WMo2N3 (P63/mmc), at 7.5 GPa | GGA-PBE | density of states within about 0.4 eV of the Fermi energy 0.458 states/eV per atom
titanium monoaluminide (P4/nmm), ε_[100] = -0.5%, uniaxial | rSCAN (remark: doubtful: the cell isn't fully relaxed) | volume 16.3 Å^3/atom
LiScS2 (R-3m) | GGA-PBEsol | cell length a 3.646 Å | cell parameter along the c axis 17.98 Å | calculated density 2.791 g/cm3 | mean nearest-neighbour distance 2.571 Å | minimum first-shell coordination distance d_min of Li 2.611 Å | longest center-to-vertex distance in the Li coordination polyhedron 2.611 Å [experiment: a = 3.687, c = 18.318 Å (α-NaFeO2 type)]
B2NP (R3m) | GGA-PBE (remark: doubtful: it includes the strain energy of another functional's geometry) | formation enthalpy -0.26 eV atom⁻¹
Hg2Ge2N3Cl3 (R3) | HSE06@PBE | calculated band gap 1.28 eV
HfO2 (P42/nmc), +2% uniaxial strain along [001] | GGA-PBE | strain energy per atom 3.544 meV atom⁻¹ | σ (uniaxial, tension positive) 4.898 GPa
WMoSe4 (Pmmn), -1.5% uniaxial strain along [001] | GFN1-xTB (tight binding) | lowest Γ-point phonon frequency excluding acoustic modes (imaginary reported as negative) 21.02 cm^-1
L12 ScIn3 | GGA-PBEsol | shear modulus (VRH average) 27.01 GPa | Hill-averaged Young's modulus 71.25 GPa | C11 103.2 GPa | C12 46.72 GPa | C44 26.21 GPa | isotropic Poisson ratio (VRH) 0.319
Na2LiS3 (Amm2) | GGA-PBEsol | cell length a 5.157 Å | b 12.74 Å | cell parameter along the c axis 7.336 Å | calculated density 2.055 g/cm3 | mean nearest-neighbour distance 2.449 Å | minimum first-shell coordination distance d_min of S 2.135 Å
zinc-blende ZnS, biaxially strained by -2.4% in the (001) plane | GGA-PBE | volume 19.8 Å^3/atom [experiment: unstrained ZnS (F-43m): volume 19.09 Å³/atom (diffraction)]
η2-AlCu (C2/m), +3% uniaxial strain along [001] | r²SCAN | cell length a 12.06 Å | b 4.034 Å | cell parameter along the c axis 7.060 Å | calculated density 5.407 g/cm3 | mean nearest-neighbour distance 2.459 Å | minimum first-shell coordination distance d_min of Al 2.381 Å [experiment: unstrained AlCu (η, C2/m): density 5.31 g/cm³]
Li2TeO3 (Cc) | PBE0@PBE | calculated direct band gap 4.923 eV
KBaInP2 (P-4m2) | PET-OMAD-S (machine-learned potential) | lowest Γ-point phonon frequency excluding acoustic modes (imaginary reported as negative) -57.80 cm^-1
BiNiO3 (R3c), +1.6% biaxial strain in the (0001) plane | GGA-PBE | density of states within about 0.2 eV of the Fermi energy 0.526 states/eV per atom | strain energy per atom 4.749 meV atom⁻¹ | mean in-plane stress σ∥ (positive = tensile) 4.147 GPa
Y2CrFeO6 (P21/c) | PBE+U | volume 11.5 Å^3/atom
Ga2Al3AsSb4 (Imm2) | GGA-PBE | cell length a 4.336 Å | b 4.343 Å | cell parameter along the c axis 30.61 Å | calculated density 4.508 g/cm3 | mean nearest-neighbour distance 2.642 Å